compound & space group & system & method & remark & result & experimental value \\
\hline
Fe2As2SbP & C2/m & - & DFT (r2SCAN) & - & FeAsP–FeAsSb mixing energy (P2/m endmembers as reference) -14.89 meV atom⁻¹ & - \\
Ba3Ti2SnO9 & P-3m1 & neutral Ba vacancy (site 2 of 2), 30-atom cell, from the pure elements & DFT-PBEsol & - & formation enthalpy 9.2 eV & - \\
CaLaAsSe & R3m & (11-20) facet, 8.6 Å slab & hybrid DFT (HSE06) & - & computed electronic band gap 1.5 eV & - \\
ordered InTe0.5Se0.25S0.25 & R3m & Cl_{Te} (site 2 of 2), 1 out of 8 & DFT (LDA) & doubtful: it includes the strain energy of another functional's geometry & substitutional energy -0.4 eV & - \\
Pt3Pd4Au & C2/m & V_{Pt} (q = 0) (next to 8 Pd and 4 Pt), 32-atom supercell, referenced to the pure elements & r²SCAN+SOC & doubtful: it includes the strain energy of another functional's geometry & formation enthalpy 1.3 eV & - \\
CuSnSb & P3m1 & (11-20) facet, 6.1 Å slab & hybrid DFT (HSE06) & doubtful: it includes the strain energy of another functional's geometry & specific surface energy 0.4 J/m2 & - \\
Rb4KF5 & I4/m & (100) surface, 8.8 Å film & DFT-PBEsol & - & EA 0.8 eV & - \\
YZnGa3 & I4mm & (100) surface, 10.4 Å film & DFT (r2SCAN) & - & nearest-neighbor distance averaged over all atoms 2.621 Å; geometric slab thickness excluding atomic radii 8.815 Å; separation of the closest pair of atoms 2.379 Å & - \\
MnAu8Cu2 & C2/m & (110) facet, 7.7 Å slab & DFT (r2SCAN) & - & N(E) within ~0.2 eV of E_F 0.317 states/eV per atom; spin polarisation near the Fermi level -2.59 % & - \\
TiPt2Se3Te3 & P3m1 & V_{Pt} (q = 0) (next to 3 Se and 3 Te), 36 atoms/cell & rVV10 & - & spin polarisation near the Fermi level 16.82 %; net spin magnetization integrated over the cell 1 Bohr magnetons & - \\
WPt12 & Im-3 & neutral C interstitial, 26-atom cell, W-rich & hybrid DFT (HSE06) & doubtful: it includes the strain energy of another functional's geometry & formation enthalpy 1.6 eV & - \\
post-perovskite MgGeO3 & - & - & DFT-PBEsol & - & computed electronic band gap 2.8 eV & MgGeO3 (Pbca): optical gap 5.68 eV (polycrystal, 295 K, diffuse reflectance) \\
CoNi4O8 & C2/m & - & hybrid DFT (HSE06) & - & maximum local spin moment 1.591 Bohr magnetons & - \\
ordered CsPbI2.25Br0.75 & Pm & - & PET-MAD-S 1.6 (machine-learned potential) & - & V/N 44 Å³/atom & - \\
YZr2Zn9 & C2/m & Ta_{Zr}, 1 out of 6 & GAM & - & N(E) within ~0.4 eV of E_F 0.642 states/eV per atom & - \\
Mg3IrZn8 & P3m1 & - & optPBE-vdW & - & N(E) within ~0.4 eV of E_F 0.270 states/eV per atom & - \\
VSiO3 & - & (001) slab, film thickness ~10 Å, plane indexed on the ordered lattice, S replacing the outermost O atoms & DFT (r2SCAN) & - & EA 3.3 eV & - \\
AgTaSe2S & Cmc21 & - & DFT (r2SCAN) & - & mass per unit volume 7.748 g/cm³; nearest-neighbor distance averaged over all atoms 2.552 Å; length of lattice vector a 3.487 Å; b 14.71 Å; c-axis length 8.000 Å; average distance from S to its 4 nearest neighbors 2.660 Å & - \\
AgCuHgSnTe4 & I-4 & Hg_{Cu} (q = 0), 32-atom supercell, referenced to the pure elements & DFT (r2SCAN) & doubtful & formation enthalpy 0.3 eV & - \\
AgF3 & Im-3 & Cl_{F}, 1 out of 24 & hybrid DFT (HSE06) & doubtful: it includes the strain energy of another functional's geometry & substitutional energy 1.3 eV & - \\
PrCrO4 & I41/amd & - & DFT (r2SCAN) & - & V/N 14 Å³/atom & volume 14.45 Å³/atom (diffraction) \\
GaAl2As3 & Cmc21 & V_{Ga} (q = 0), 72 atoms/cell & hybrid DFT (HSE06) & - & computed largest eigenvalue gap in the neighborhood of the Fermi level 1.216 eV; net spin magnetization integrated over the cell 3 Bohr magnetons; maximum local spin moment 0.341 Bohr magnetons & - \\
NiV2S4 & C2/m & (010) surface, 4.8 Å film & hybrid DFT (HSE06) & - & N(E) within ~0.2 eV of E_F 0.379 states/eV per atom & - \\
Y2NBi & P4/nmm & (100) facet, 6.8 Å slab & DFT-PBEsol & - & N(E) within ~0.2 eV of E_F 0.257 states/eV per atom & - \\
CaAg4P2 & P42/mnm & V_{Ag} (q = 0), 28 atoms/cell & SCAN & - & N(E) within ~0.4 eV of E_F 0.177 states/eV per atom & - \\
K2CdSiTe4 & I-42m & - & EV93 & - & CBM effective mass 0.42 mₑ & - \\
NbMnRuIr & F-43m & - & DFT (r2SCAN) & - & length of lattice vector a 6.221 Å & - \\
ullmannite-type IrBiSe & - & - & PET-MAD-S 1.6 (machine-learned potential) & - & V/N 21 Å³/atom & - \\
VMo4 & C2/m & (010) facet, 4.4 Å slab & rev-vdW-DF2 & - & workfunction 4.8 eV & - \\
Hf4Bi7Sb & I-42m & - & PET-MAD-S 1.6 (machine-learned potential) & - & E_f -0.1 eV per atom & - \\
B1 InAs & - & Pd_{In}, 1 out of 16 & DFT (r2SCAN) & - & N(E) within ~0.4 eV of E_F 0.475 states/eV per atom & - \\
La2ScAg & P4mm & neutral Ag-on-Sc antisite, 32-atom cell, from the pure elements & MACE-MPA-0 (machine-learned potential) & - & formation enthalpy 0.2 eV & - \\